formula  symmetry  system  theory  remark  result  experimental value
tetragonal Ba<sub>5</sub>Sc<sub>4</sub>O<sub>11</sub>  No. 139  -  r²SCAN  -  shear modulus 50 GPa; Young's modulus 129 GPa  -
monoclinic La<sub>2</sub>CoO<sub>3</sub>F<sub>3</sub>  No. 15  -  a study of an altermagnet's splitting in HSE06 (with r²SCAN's k-mesh correction)  -  mean altermagnetic splitting in HSE06 0.023 eV  -
Sr2FeInO5  Ima2  -  BEEF-vdW  -  largest atomic moment 3.42 μB; magnetisation 0.00 T; lead of parallel spins over the best other order -199 meV per magnetic atom  -
cubic LiThRhPb  No. 216  -  HSE06  -  computed least direct gap 1.41 eV  -
tetragonal Sr<sub>2</sub>ZnO<sub>2</sub>Cl<sub>2</sub>  No. 139  -  HSEsol  -  computed band gap 3.4 eV  band gap = 3.66 eV (powder, 295 K, diffuse reflectance)
cubic LiEuF<sub>3</sub>  No. 221  -  r²SCAN  -  net magnetic moment 1.4 μB/atom  -
cubic ordered Fe<sub>3</sub>In<sub>0.5</sub>Al<sub>0.5</sub>H  No. 225  -  r²SCAN  -  density 7.33 g/cm³; cohesive energy 3.87 eV/atom; states at Fermi level 0.357 per eV per atom  -
Ni2B6O11  C2  -  r²SCAN+U  -  formation energy -2.3 eV/atom  -
tetragonal NbTcO<sub>4</sub>  No. 113  -  r²SCAN  -  volume 11 Å³/atom  -
SmAg2Sn2  I4/mmm, no. 139  -  r²SCAN  4f moments left out  net magnetic moment 0.0 μB/atom  -
quadruple perovskite CaCu<sub>3</sub>V<sub>4</sub>O<sub>12</sub>  -  -  r²SCAN  -  largest atomic moment 0.68 μB; magnetisation 0.06 T; size of the spin polarisation at Fermi level 100 %  -
LiSr  Pm-3m  -  r²SCAN  -  density 2.01 g/cm³; cohesive energy 1.67 eV/atom; states at Fermi level 1.07 per eV per atom  -
monoclinic MnTiI<sub>4</sub>  No. 10  double counting: following, kelvin: 600  PBEsol+DMFT at 600 K  -  magnetic ions' share of the states at the poorer edge of that gap 84 %  -
triclinic Ca<sub>3</sub>Ni<sub>5</sub>Ga  No. 2  -  r²SCAN  -  formation energy -0.2 eV/atom  -
CoPd3Sn4  Pm  no spin  r²SCAN  -  bulk modulus 115 GPa  -
rhombohedral Cu<sub>3</sub>SnS<sub>5</sub>  No. 160  -  PBEsol  -  computed band gap 0.0 eV  -
SmCd2Ga2  Pmma  -  r²SCAN  4f levels left out  computed band gap 0.0 eV  -
tetragonal LiErO<sub>2</sub>  No. 140  -  r²SCAN  4f moments left out  net magnetic moment 0.0 μB/atom  -
RbMo3O6S2  C2/m, no. 12  -  r²SCAN  -  volume 23 Å³/atom  -
cubic InTe  No. 225  -  r²SCAN  -  density 6.66 g/cm³; energy above competing phases 90 meV/atom; cohesive energy 2.72 eV/atom; states at Fermi level 0.46 per eV per atom  InTe (I4/mcm): density = 6.29 g/cm³ (298 K)
LaNiC2  Amm2  -  PBE  -  formation energy -0.3 eV/atom  -
rhombohedral HBO<sub>2</sub>  No. 146  wavelength: 1064  at 1064 nm, r²SCAN carried to HSE06's gap by Miller's rule  -  largest phase-matched effective d at 1064 nm 0.98 pm/V; phase-matched d²/n³ at 1064 nm 0.242 pm²/V²; powder's d at 1064 nm 0.88 pm/V; largest d for like polarisations at 1064 nm 1.20 pm/V  -
monoclinic MnB<sub>2</sub>O<sub>4</sub>  No. 15  compare: mixture  PBEsol  -  band gap in PBEsol 2.13 eV  -
triclinic LiBN<sub>2</sub>H<sub>6</sub>  No. 1  -  HSE06  -  computed least direct gap 6.28 eV; density 0.99 g/cm³  -
cubic Cs<sub>2</sub>CaSnCl<sub>6</sub>  No. 225  -  r²SCAN+rVV10  -  volume 33 Å³/atom  -
Mg2PtBe  P63/mmc  -  r²SCAN+rVV10  -  formation energy -0.5 eV/atom  -
monoclinic UO<sub>3</sub>  No. 10  -  r²SCAN  -  shear modulus 33 GPa; Young's modulus 81 GPa  -
tetragonal BaIrSbF  No. 123  -  r²SCAN  -  formation energy -1.9 eV/atom  -
monoclinic TlCrSnS<sub>4</sub>  No. 6  -  r²SCAN+rVV10  -  formation energy -0.7 eV/atom  -
defect chalcopyrite HgGa<sub>2</sub>Se<sub>4</sub>  No. 82  -  r²SCAN  -  electronic permittivity by r2SCAN 7.62  -
tetragonal CsSn  No. 82  -  HSE06  -  computed least direct gap 1.26 eV  -
L12 FePd3  Pm-3m  -  r²SCAN  -  largest atomic moment 3.57 μB; magnetisation 0.90 T; size of the spin polarisation at Fermi level 48 %; lead of parallel spins over the best other order 87 meV per magnetic atom  ordered moment = 3.1 μB (ordered, for Fe), saturation moment per atom = 1.09 μB (experimental moment per formula unit)